Calculated properties

With GFN1-xTB (tight binding), we obtain for face-centered cubic palladium (at 2.5 GPa) an atomic volume of 15.6 A^3/atom. When Pd (Fm-3m) at ambient pressure is measured, the volume is 14.75 Å³/atom (diffraction). With DFT-PBEsol, we obtain for Co6TaW (space group No. 123) (uniaxially strained by -2.4% along [110]) a DOS near EF (about ±0.2 eV) of 0.973 states/eV per atom and a largest on-site spin moment of 0.000 Bohr magnetons. Calculations on FeNi (space group No. 166) with SCAN (remark: doubtful: it includes the strain energy of another functional's geometry) yield an enthalpy of formation of -0.03 eV/atom. Calculations on PbCaFeTaO6 (space group F-43m) (at 9 GPa) with PET-OMat-S (machine-learned potential) yield an atomic volume of 11.6 A^3/atom. Calculations on wurtzite AlAs (space group P63mc) (on the lattice of GaAs) with DFT-PBE yield a C33 of 138.4 GPa, a C44 of 31.72 GPa, a polycrystalline Poisson's ratio ν (Hill average) of 0.253, a longitudinal wave velocity of the polycrystalline aggregate of 5.716 km s⁻¹, a polycrystalline transverse sound velocity of 3.288 km s⁻¹ and a ΘD (elastic) of 378.4 K. When unstrained AlAs (F-43m) is measured, the Poisson's ratio is 0.27 and the longitudinal speed of sound is 5.7 km/s (approximate, derived from GaAs/AlAs superlattice line frequencies with elastic model, along growth axis, Raman folded acoustic phonons). When unstrained AlAs (cubic, F-43m) is measured, the Debye temperature is 417 K (300 K). With DFT-PBE, we obtain for GaInTe2 (space group No. 23) (uniaxially strained by -1% along [100]) a total energy per atom referenced to zero strain of 0.545 meV per atom and a longitudinal stress in uniaxial tension (+) or compression (−) of -0.496 GPa. With PBE+D3(BJ), we obtain for Nb2S7SeW2 (space group No. 6) an atomic volume of 18.3 A^3/atom. With DFT-PBE, we obtain for chromium nitride (space group No. 187) (+1.2% (11-20) biaxial strain) an atomic volume of 8.2 A^3/atom. In experiments on unstrained CrN (Fm-3m), the volume is 8.92 Å³/atom (diffraction). With r2SCAN+rVV10, we obtain for 2H-tungsten ditelluride (remark: without LO-TO splitting) a highest-frequency Γ mode without LO–TO splitting of 246 cm^-1. With AM05, we obtain for hafnium germanate (space group No. 31) (remark: doubtful: it includes the strain energy of another functional's geometry) an enthalpy of formation of -2.51 eV/atom. Calculations on O4SiW (space group No. 65) with DFT-PBEsol yield a DOS near EF (about ±0.2 eV) of 0.232 states/eV per atom, an arithmetic mean of the Voigt and Reuss shear moduli of 168.0 GPa and a Hill-averaged Young's modulus of 425.9 GPa. With PW91, we obtain for Mg3NAs (space group Pnma) a computed direct band gap of 1.531 eV.